Computed values

Task: estimate the LDA result for Li2O (space group P42/mnm).
Answer: elastic constant C13 41.10 GPa, elastic constant C33 197.7 GPa, elastic constant C44 59.99 GPa and Poisson's ratio (Hill average) 0.310

Q: What does GLLB-SC give for zirconium oxide (ZrO2) (space group P42/nmc)?
A: The calculated band gap is 7.21 eV.
Experimentally, it has a band gap of 5.8 eV (tetragonal).

Q: What does r2SCAN give for manganese silicide (MnSi) (space group Pm-3m)?
A: The lattice constant a is 2.766 Å, the density is 6.514 g/cm³ and the mean distance to the nearest neighbour is 2.395 Å.
In experiments on MnSi (cubic, P213), the density is 5.9 g/cm³.

Task: estimate the PBEsol result for intermetallic Hf3Nb3Pt2 (space group Pmm2) (-1.5% uniaxial strain along [010]).
Answer: density of states within about 0.2 eV of the Fermi level 0.639 states/eV per atom, energy relative to the unstrained cell 3.911 meV/atom and uniaxial stress, positive in tension -4.842 GPa

Q: What does PBEsol give for vanadium gold aluminum carbide (V4AuAlC2) (space group P-6m2)?
A: The bulk modulus is 200 GPa.

Q: What does r2SCAN give for niobium gallium oxide (Nb4GaO8) (space group F-43m)?
A: The formation energy is -2.38 eV/atom.

Task: estimate the rVV10 result for Hg8Te3Se5 (space group Cm).
Answer: formation energy -0.05 eV/atom

Task: estimate the HSE06 result for NaCl-type gallium(II) telluride.
Answer: density of states within about 0.2 eV of the Fermi level 0.387 states/eV per atom and mean Fermi velocity 11.68 10⁵ m/s

Task: estimate the HSE06+D3 result for C5H14ClN3 (space group P21/c) (at 2 GPa).
Answer: lattice constant a 6.776 Å, lattice constant b 12.22 Å, lattice constant c 9.670 Å, density 1.420 g/cm³, mean distance to the nearest neighbour 1.156 Å and shortest distance from Cl to its first shell of neighbours 2.112 Å
When C5H14ClN3 (P21/c) is measured, a = 6.969 Å (120 K, X-ray diffraction, on the paper's own axes).

Task: estimate the HSE06 result for intermetallic Ta4Pd (space group I4/m) (at 5 GPa).
Answer: calculated band gap 0.00 eV

Q: What does TM give for CdZn4S2Se3 (space group Imm2) (-3% biaxial strain in the (100) plane, other dimensions held)?
A: The calculated smallest direct gap is 1.551 eV.

Task: estimate the PBEsol result for intermetallic InFeRh4Al2 (space group P4/mmm) (remark: not the ground state).
Answer: lowest optical phonon at the zone centre (negative if imaginary) 113.4 cm⁻¹